{"formula": "trigonal Co2PCl", "sg": "P3m1", "xc": "PBEsol", "lattice constant a [Å]": 3.006, "lattice constant c [Å]": 7.172, "density [g/cm³]": 5.453, "mean distance to the nearest neighbour [Å]": 2.177}
{"formula": "tetragonal LiCuMnF6", "sg": "P4_2nm", "xc": "PBE+U", "lattice constant a [Å]": 4.630, "lattice constant c [Å]": 9.556}
{"formula": "demicheleite-(Br) (BiSBr)", "sg": "Pnma", "case": "-2.4% uniaxial strain along [001]", "xc": "PBE+D3(BJ)", "lattice constant a [Å]": 8.216, "lattice constant b [Å]": 4.087, "lattice constant c [Å]": 9.484, "density [g/cm³]": 6.695, "mean distance to the nearest neighbour [Å]": 2.764, "shortest distance from Br to its first shell of neighbours [Å]": 3.036, "expt.": "BiSBr (Pnma): a = 8.02, b = 4.01, c = 9.7 Å (diffraction, on the paper's own axes); unstrained BiSBr (Pnma): density = 6.83 g/cm³ (298 K, X-ray)"}
{"formula": "rhombohedral CSi3", "sg": "R3m", "case": "+1.2% biaxial strain in the (0001) plane", "xc": "PBE", "lattice constant a [Å]": 3.446, "lattice constant c [Å]": 17.64, "density [g/cm³]": 2.643, "mean distance to the nearest neighbour [Å]": 2.041, "shortest distance from Si to its first shell of neighbours [Å]": 1.924, "longest distance from Si to its first shell of neighbours [Å]": 2.353}
{"formula": "tetragonal La2NiTiO6", "sg": "P4/mmm", "case": "at 6 GPa", "xc": "PBEsol", "lattice constant a [Å]": 3.845, "lattice constant c [Å]": 7.569, "density [g/cm³]": 7.129, "mean distance to the nearest neighbour [Å]": 2.045}
{"formula": "MgIn2SiO6", "sg": "P-6m2", "xc": "PBE", "lattice constant a [Å]": 3.413, "lattice constant c [Å]": 11.71, "density [g/cm³]": 5.315, "mean distance to the nearest neighbour [Å]": 1.925}
{"formula": "K2Zn3N2Te", "sg": "P6/mmm", "case": "at 1 GPa", "xc": "LDA", "lattice constant a [Å]": 6.128, "density [g/cm³]": 3.874, "mean distance to the nearest neighbour [Å]": 2.256, "shortest distance from Te to its first shell of neighbours [Å]": 3.538, "longest distance from Te to its first shell of neighbours [Å]": 3.538, "change in volume [%]": -2.801}
{"formula": "orthorhombic ordered Sc0.5Al0.25In0.25N", "sg": "Imma", "case": "at 9 GPa", "xc": "PBEsol", "lattice constant a [Å]": 6.215, "lattice constant b [Å]": 8.704, "lattice constant c [Å]": 6.189, "density [g/cm³]": 5.709, "mean distance to the nearest neighbour [Å]": 2.143, "shortest distance from N to its first shell of neighbours [Å]": 2.101}
{"formula": "CuZr", "sg": "Cm", "xc": "PBEsol", "lattice constant a [Å]": 6.436, "lattice constant b [Å]": 8.162, "lattice constant c [Å]": 5.301, "density [g/cm³]": 7.618, "mean distance to the nearest neighbour [Å]": 2.611, "β of the conventional cell [°]": 104.3, "expt.": "CuZr (amorphous, metallic glass): density = 7.33 g/cm³"}
{"formula": "orthorhombic LiSbCr2O6", "sg": "Cmm2", "xc": "PBE+U", "lattice constant a [Å]": 7.192, "lattice constant b [Å]": 7.735, "lattice constant c [Å]": 4.525}
{"formula": "GaAlSb2", "sg": "R3m", "case": "+2.4% biaxial strain in the (0001) plane", "xc": "PBEsol", "lattice constant a [Å]": 4.448, "lattice constant c [Å]": 21.00, "density [g/cm³]": 4.710, "mean distance to the nearest neighbour [Å]": 2.666, "shortest distance from Al to its first shell of neighbours [Å]": 2.674, "longest distance from Al to its first shell of neighbours [Å]": 2.701}
{"formula": "monoclinic ordered Sn0.25Ge0.5Si0.25O2", "sg": "C2/m", "case": "+1.5% biaxial strain in the (001) plane", "xc": "LDA", "lattice constant a [Å]": 8.829, "lattice constant b [Å]": 5.911, "lattice constant c [Å]": 4.368, "density [g/cm³]": 6.121, "mean distance to the nearest neighbour [Å]": 1.839, "shortest distance from Sn to its first shell of neighbours [Å]": 2.010}